Calculated properties

Calculations on the Gd-Pd-Al compound GdPdAl in Pnma with DFT-r2SCAN yield a ΔHf of -0.86 eV/atom. With DFT-r2SCAN, we obtain for CrFe3 in Pm-3m a ΔHf of 0.16 eV/atom. With r2SCAN+rVV10, we obtain for ReTe2Cl4 in I-4 a ΔHf of -0.67 eV/atom. Calculations on ScCo3C in Pm-3m with DFT-r2SCAN yield a ΔHf of -0.17 eV/atom. With DFT-r2SCAN, we obtain for rubidium erbium copper selenide (RbEr2Cu3Se5) in Cmcm a ΔHf of -1.31 eV/atom. With DFT-r2SCAN, we obtain for hexagonal diamond Si in P63/mmc a ΔHf of 0.01 eV/atom. In the lab, Zn4Si2O7(OH)2·H2O (Imm2) shows a formation enthalpy of -3865 kJ/mol for Zn4Si2H4O10 (298.15 K, melt solution calorimetry). Calculations on hemimorphite (Zn4Si2O7(OH)2·H2O) with DFT-r2SCAN yield a ΔHf of -1.88 eV/atom. Calculations on Nb3Sb2Te5 in I-43m with r2SCAN+rVV10 yield a ΔHf of -0.50 eV/atom. With r2SCAN+rVV10, we obtain for PbCN2 in R-3m a ΔHf of 0.07 eV/atom. Calculations on Pb15Zr16GeO48 in Imm2 with DFT-HSE06 yield a ΔHf of -2.52 eV/atom. With DFT-r2SCAN, we obtain for rubidium arsenide (RbAs) in P212121 a ΔHf of -0.57 eV/atom. Calculations on niobium sulfide (NbS) in P-6m2 with r2SCAN+rVV10 yield a ΔHf of -1.11 eV/atom. Calculations on scandium zirconium nitride (Sc2Zr3N4) in P-3m1 with DFT-r2SCAN yield a ΔHf of -1.85 eV/atom. With r2SCAN+rVV10, we obtain for CaGe3S4 in Pm a ΔHf of -0.78 eV/atom. With DFT-r2SCAN, we obtain for V4Fe5Zn in P4/mmm a ΔHf of -0.03 eV/atom. With r2SCAN+rVV10, we obtain for cadmium cobalt bromide (Cd2CoBr6) in P-31m a ΔHf of -0.90 eV/atom. With DFT-r2SCAN, we obtain for AgSi15C16 in I-43m a ΔHf of -0.09 eV/atom. Calculations on lead gold fluoride (PbAu2F8) in I422 with DFT-r2SCAN yield a ΔHf of -1.62 eV/atom. Calculations on Ag8H in Fm-3m (no spin) with DFT-r2SCAN yield a ΔHf of 0.09 eV/atom. Calculations on the Ti-Pd-Zn compound Ti3PdZn2 in Pmmm with DFT-r2SCAN yield a ΔHf of -0.35 eV/atom. Calculations on the Tb-Hf-Ti-Al compound TbHf15Ti16Al16 in P-3m1 with DFT-r2SCAN yield a ΔHf of -0.33 eV/atom. Calculations on the V-Mo-Ru compound V2MoRu in Fm-3m with DFT-r2SCAN yield a ΔHf of -0.31 eV/atom. Calculations on ordered ZrSb0.5P0.5 in P63/mmc with DFT-r2SCAN yield a ΔHf of -1.29 eV/atom. Calculations on rubidium hafnium sulfide (RbHf4S8) in R-3m with r2SCAN+rVV10 yield a ΔHf of -1.83 eV/atom. Experiment gives GeTe (R3m) a formation enthalpy of -33.5 kJ/mol, or -0.174 eV/atom. Calculations on γ-GeTe in Pnma with HSE06+D3 yield a ΔHf of -0.07 eV/atom. With r2SCAN+rVV10, we obtain for SrRhSn4 in Cmcm a ΔHf of -0.51 eV/atom. Calculations on FePt15Sc16O56 in R-3m with DFT-r2SCAN yield a ΔHf of -2.17 eV/atom. Calculations on the Zn-Sn-Bi compound ZnSnBi2 in I-42d with r2SCAN+rVV10 yield a ΔHf of 0.08 eV/atom. Calculations on CaFe2O4-type SrSc2O4 with DFT-r2SCAN yield a ΔHf of -3.65 eV/atom. With DFT-r2SCAN, we obtain for cadmium zinc ruthenium oxide (Cd24Zn7RuO32) in Cm a ΔHf of -1.24 eV/atom. With DFT-r2SCAN, we obtain for strontium telluride (SrTe2) in I4/mcm a ΔHf of -1.34 eV/atom. As measured, AlB2 (P6/mmm) has a formation enthalpy of -16 kcal/mol, or -0.231 eV/atom (298 K). Calculations on aluminum boride (AlB2) in P6/mmm with r2SCAN+rVV10 yield a ΔHf of -0.05 eV/atom.